formula & symmetry & system & method & remark & result & measured \\
\hline
hexagonal HfCrN2 & P-6 & - & DFT-r2SCAN & not the ground state; doubtful & electronic density of states near the Fermi level (within about 0.4 eV) 0.433 states/eV per atom & - \\
monoclinic RuCo2NiSi8 & C2/m & 9 GPa & GFN1-xTB (tight binding) & - & volume per atom 13.8 A^3/atom & - \\
orthorhombic Pt3Pd3GeSi2 & Amm2 & under biaxial strain of -2.4% in the (001) plane & DFT-PBEsol & - & a-axis length 3.404 Å; cell parameter along the b axis 11.04 Å; unit-cell edge length c 6.890 Å; ρ_calc 13.26 g cm⁻³; nearest-neighbor distance averaged over all atoms 2.444 Å; shortest Pd–neighbor distance in the first coordination shell 2.377 Å & - \\
rhombohedral CuSnF6 & R-3 & +1% [0001] uniaxial strain & DFT-PBEsol & - & net magnetization 0.12 Bohr magnetons per atom & - \\
CaZnO2 & P-4m2 & +1.5% biaxial strain in the (001) plane & GLLB-SC & - & calculated band gap 2.51 eV & - \\
B2 TiRu & - & - & PW91 & - & enthalpy of formation -0.76 eV/atom & formation enthalpy -154 kJ/mol (calorimetry) \\
monoclinic C2GeSi5 & Cm & - & GFN1-xTB (tight binding) & - & volume per atom 16.1 A^3/atom & - \\
L12 Fe3Ga & - & -2.4% [001] uniaxial strain & DFT (LDA) & - & calculated band gap 0.00 eV & - \\
monoclinic K2Na3Ag3Se4 & Cm & - & AM05 & - & volume per atom 28.1 A^3/atom & - \\
hexagonal NbPBr & P-6m2 & under biaxial strain of -1% in the (0001) plane & PBE+D3(BJ) & - & (0001) out-of-plane strain 0.549 % & - \\
rhombohedral CuFeZr2O6 & R3 & - & MACE-MPA-0 (machine-learned potential) & - & volume per atom 12.2 A^3/atom & - \\
TiZr2S6 & - & two-dimensional crystal, +2.4% in-plane uniaxial strain perpendicular to the shortest lattice vector, other dimensions fixed & DFT-r2SCAN & - & calculated band gap 0.92 eV & - \\
monoclinic SnSi2O6 & C2 & - & rigid-ion Morse (force field) & - & volume per atom 14.8 A^3/atom & - \\
NaCl-type NaH & - & under biaxial strain of -2.25% in the (001) plane & PBE+D4 & - & wavenumber of the lowest-lying optical phonon at the Brillouin zone centre (negative if imaginary) 475.8 cm^-1; ε_∞ (isotropic average) 3.122; direction-averaged n(0) 1.767; refractive index difference n_e − n_o 0.020 & unstrained NaH (Fm-3m): refractive index 1.47 (at 589 nm, 298 K) \\
orthorhombic In5Al2PAs6 & Imm2 & under biaxial strain of -0.5% in the (001) plane & DFT-PBEsol & - & calculated direct band gap 0.246 eV & - \\
trigonal HgZn3S2Se2 & P3m1 & - & WC & - & volume per atom 22.3 A^3/atom & - \\